Simulation summary

* HfV5 [Cmmm]: r²SCAN lowest optical-branch frequency at the BZ center (negative for an imaginary mode) 38.58 cm^-1
* LiBSe2 [I-42d]: r2SCAN+D3(BJ)-ATM+SOC hole effective mass m_h* harmonically averaged over directions 0.382 m0
* BeZnTe2 [Pna2_1]: AM05 hole effective mass m_h* harmonically averaged over directions 0.322 m0
* ZrNb2Si2C5 [P3m1], P3m1 ordered phase, 30% dissimilar pairs: r²SCAN formation energy -0.1 eV per atom
* RbY2TlSe4 [P-6m2]: HSE calculated electronic band gap 2.5 eV
* Co4PtNi4 [I4/mmm], +1.2% uniaxial strain along [100]: r²SCAN unit-cell edge length c 3.540 angstrom, ρ 10.91 g/cm^3, mean distance to the closest neighbouring atom 2.429 angstrom, shortest Ni nearest-neighbour distance 2.430 angstrom, distance from Ni to its farthest first-shell neighbor 2.625 angstrom, avg. transverse strain ε_T -0.362 %
* Sc2HfZr3Al6 [C2], Imm2 ordered phase, 33% dissimilar pairs: r²SCAN a-axis lattice constant 9.357 angstrom, b-axis lattice constant 12.87 angstrom, unit-cell edge length c 4.289 angstrom, ρ 5.092 g/cm^3, mean distance to the closest neighbouring atom 2.971 angstrom
* Nb12AlSi5C6 [P-62m]: GGA-PBEsol calculated electronic band gap 0.0 eV
* TiWCoCu [Pm]: EV93 calculated electronic band gap 0.0 eV
* Sn5SSe3Te [I4mm]: r²SCAN formation energy -0.4 eV per atom
* Pb3Cd2S5 [I4/mmm], biaxially strained by -0.75% in the (100) plane: TASK calculated electronic band gap 1.4 eV
* RhPdAs [P-62m]: revTPSS (remark: doubtful: it includes the strain energy of another functional's geometry) formation energy -0.5 eV per atom
* silicon (Si) [C2/m]: HSE shortest Si nearest-neighbour distance 2.315 angstrom, distance from Si to its farthest first-shell neighbor 2.411 angstrom
* RuIn3 [P4_2/mnm], +1% axial strain in the [100] direction: revTPSS (remark: doubtful: the gap is so narrow that the bands may be crossed or inverted) calculated smallest direct gap 0.587 eV
* NbSe2Cl2, two-dimensional structure, +2% in-plane uniaxial strain perpendicular to the shortest lattice vector, other dimensions fixed: HSE12 E_vac − E_VBM 6.1 eV
* Nb2CrAg [P4/mmm]: vdW-DF3-opt2 average DOS within approximately ±0.2 eV of the Fermi level 1.050 states/eV per atom, average electron speed at the Fermi level 2.555 10⁵ m/s
* zirconium titanate (ZrTiO4) [Pmmm], -1.2% axial strain in the [010] direction: SevenNet-l3i5 (machine-learned potential) volume 12 Å³/atom
* double perovskite strontium yttrium tantalate, 12 GPa: GGA-PBEsol volume 13 Å³/atom; vs observed: Sr2YTaO6 (P21/c) at ambient pressure: volume = 14.04 Å³/atom (293 K, diffraction)
* Ti2GeSiO8 [I-4], on the lattice of Zr2GeSiO8: r²SCAN (remark: doubtful) hole effective mass m_h* harmonically averaged over directions 1.880 m0
* triclinic rubrene (C42H28) [P-1]: HSE06+D3 calculated smallest direct gap 1.944 eV; vs observed: optical gap = 2.4 eV (lowest singlet exciton)
* Ti8Cr [I4/mmm]: rVV10 average DOS within approximately ±0.2 eV of the Fermi level 1.899 states/eV per atom
* gallium(III) chloride (GaCl3) [P2_1/c], 8 GPa: TM conduction-band effective mass 0.64 m0
* Lu2CN2O2 [P-3m1]: PBEsol+SOC calculated smallest direct gap 3.730 eV
* CoRu2Cu [P4/mmm]: r2SCAN+rVV10 (remark: doubtful) formation energy 0.3 eV per atom
* CoFe [C2/m]: mBEEF (remark: doubtful: it includes the strain energy of another functional's geometry) formation energy 0.2 eV per atom
* Hg2Ge2PAs3 [P1], C2 ordered phase, 50% dissimilar pairs: r²SCAN volume 25 Å³/atom
* Zr3Fe2Rh [P4/mmm]: r²SCAN total magnetic moment per atom 0.3 μ_B/atom
* SrAu2P2 [I4/mmm]: mBEEF calculated electronic band gap 0.0 eV
* Ti3ZrS3Se5 [Cm]: rev-vdW-DF2 volume 21 Å³/atom
* AgAu2Sb [Pmmm]: r²SCAN volume 22 Å³/atom
* antifluorite dirubidium oxide [Fm-3m], 0.5 GPa: GW (G0W0@HSE06) calculated smallest direct gap 4.046 eV
* CrHfCN [R3m]: GGA-PBEsol (remark: not the ground state) volume 10 Å³/atom